Simulation summary

orthorhombic Ni11NbO20B4 (Pmc21) by r2SCAN+U → formation energy -1.81 eV per atom
triclinic CoLi4F7 (P1) by r2SCAN+U → formation energy -2.82 eV per atom
Hf3O (R-3c), (0001) surface by r²SCAN → work function 4.29 eV
La11V4O26 (P-1) by r²SCAN → volume 16.0 Å³ per atom
orthorhombic Zr2HfN4 (Cmcm), (130) facet by r2SCAN+rVV10 → surface energy 1.90 J/m²
monoclinic Cu2Ca4O7 (P21/c) by r2SCAN's bands fitted to HSE06's (with spin-orbit coupling) → band gap of the bands used, in HSE06 with spin-orbit coupling 2.15 eV
rhombohedral GaS (R3m) by r2SCAN+D4 → density 3.92 g/cm³, energy above competing phases -92 meV/atom [observed: GaS (hexagonal, P63/mmc): density 3.75 g/cm³]
orthorhombic W3Ti (Immm) by r2SCAN, for the best-conducting or the mean polarisation (remark: above a zero of ε1 at 2.60 eV that is too damped to count) → energy of the lowest plasmon for the best-conducting or the mean polarisation 15.51 eV
hexagonal SnCuSm (P63/mmc) by r²SCAN → volume 22.9 Å³ per atom
monoclinic WZn2O4 (C2/c) by derived from AMSET without the carriers' screening of phonons (r2SCAN's bands fitted to HSE06's, with spin-orbit coupling), and from the phonons' Boltzmann equation (r2SCAN+U) → peak figure of merit with electrons at 900 K for the lattice scaled from 300 K 0.421
monoclinic Sb2AsSe2 (C2/m) by HSE → theoretical least direct gap 0.52 eV
CuPt-ordered In0.5Ga0.5P (R3m) by r2SCAN's bands fitted to HSE06's (with spin-orbit coupling) → band gap of the bands used, in HSE06 with spin-orbit coupling 1.64 eV
monoclinic InNb4Ti (C2/m) by r²SCAN → formation energy -0.01 eV per atom
triclinic W2Li2O7 (P-1) by HSE → lattice thermal conductivity in its best direction at 300 K by the Boltzmann equation in HSE06 5.98 W/(m K)
tetragonal Cd3Ti4 (I4/mmm), (107) facet by r²SCAN → work function 4.32 eV
hexagonal Hf4SbN3 (P63/mmc) by r²SCAN → theoretical band gap 0.00 eV
half-Heusler PtYSb by r2SCANh → theoretical least direct gap 0.92 eV, density 9.50 g/cm³, energy above competing phases -198 meV/atom [observed: band gap 0.16 eV (high-temperature resistivity)]
NaIn2Ga (P4/mmm) by r2SCAN+rVV10 → volume 22.5 Å³ per atom
rhombohedral Ir3S8 (R-3) by GGA-PBEsol → bulk modulus 120 GPa
orthorhombic PtNa2O2 (Immm) by r²SCAN → density 6.71 g/cm³, energy above competing phases -30 meV/atom, cohesive energy 3.95 eV/atom
monoclinic Sc6Sb5Se (C2/m) by r²SCAN → shear modulus 44 GPa, Young's modulus 110 GPa
MgRhIn4 (I4/mcm) by isotropic Eliashberg theory in r2SCAN → superconducting temperature by isotropic Eliashberg theory 1.8 K
Ta2VC3 (P-3m1), (01-12) surface by r²SCAN → surface energy 1.54 J/m²
cubic Zn2PtMn (Fm-3m) by r²SCAN → largest atomic moment 3.91 μB, magnetisation 0.81 T, size of the spin polarisation at Fermi level 2 %, lead of parallel spins over the best other order 124 meV per magnetic atom
monoclinic ScCu2Te3 (C2/m) by r2SCAN+rVV10 → density 6.24 g/cm³, energy above competing phases 9 meV/atom, cohesive energy 3.97 eV/atom, states at Fermi level 0.38 per eV per atom
L12 Al3Sc by r²SCAN → phonon-limited resistivity at 300 K along the best direction in r2SCAN 6.24 μΩ cm, ratio of the highest to the lowest resistivity by direction in r2SCAN 1.00, phonon-limited resistivity at 77 K by Ziman's formula in r2SCAN 0.45 μΩ cm, rise of the phonon-limited resistivity with temperature at 300 K in r2SCAN 0.412 % per K, Drude lifetime of the electrons at 300 K in r2SCAN 22.3 fs, plasma energy in r2SCAN 5.93 eV
RbAgNb4P2S20 (P1) by HSEsol → electronic permittivity 5.12, lowest optical vibration at Γ 25 cm⁻¹, highest vibration at Γ, with the longitudinal shift 641 cm⁻¹
stannite Cu2HgSiTe4 (I-42m), (001) surface by r²SCAN → ionization potential 4.75 eV
tetragonal Cu2BaO2 (I41/amd), element: O, hole: whole by r²SCAN → distance of the first peak above the first inflection 0.6 eV
rhombohedral Ga4Nb2C5 (R-3m) by r²SCAN → formation energy 0.11 eV per atom
GaAl2N3 (Cm) by r2SCAN+rVV10 → theoretical least direct gap 3.88 eV [observed: GaAl2N3 (alloy, P63mc): band gap 4.87 eV (film, optical transmittance and reflectance)]
tetragonal Al3Co5 (P4/mmm) by r2SCAN, with independent particles → film's extinction coefficient k at 193 nm 1.92, film's refractive index n at 193 nm 2.14, thickness for an optical density of 3 at 193 nm 55 nm